First-principles data

GLLB-SC run on Y3TlZnAs4 (P-43m) finished: calculated band-gap energy = 1.84 eV
PBE+U run on TiHfSi2O8 (I-4m2) finished: calculated band-gap energy = 2.79 eV
PBE run on GeSiO4(100) (Cmmm), 6.1 Å thick layer finished: calculated band-gap energy = 3.09 eV
PBEsol run on 4H-SiC(10-10) (P63mc), 8.0-Å-thick slab passivated with hydrogen finished: calculated band-gap energy = 2.64 eV [experimental value: bulk SiC (4H polytype, P63mc): band gap = 3.26 eV]
PBE+D3(BJ) run on ReMoS3Se (Pm), 2D sheet, 2 ML finished: calculated band-gap energy = 0.00 eV
PBE run on In2NP (P3m1), (11-20) surface, 5.7 Å film finished: calculated band-gap energy = 0.60 eV
HSE06@PBE run on pyrite-type SnO2 (Pa-3) finished: calculated band-gap energy = 2.43 eV [experimental value: SnO2 (P42/mnm): band gap = 3.6 eV (n-type)]
PBE run on B32 TlNa(001), 9.6 Å thick layer finished: calculated band-gap energy = 0.00 eV
PBE run on B2NP(11-20) (R3m), 7.2 Å thick layer finished: calculated band-gap energy = 0.17 eV
r2SCAN+D3(BJ) run on Pt2HfSe3S2Te (Cm) finished: calculated band-gap energy = 0.00 eV
HSE06@PBE run on Au2LiKS2 (Amm2) (remark: doubtful: the cell's symmetry or starting geometry may have kept it from a lower structure) finished: calculated band-gap energy = 2.74 eV
RPBE run on KMgAs (P4/nmm) finished: calculated band-gap energy = 1.33 eV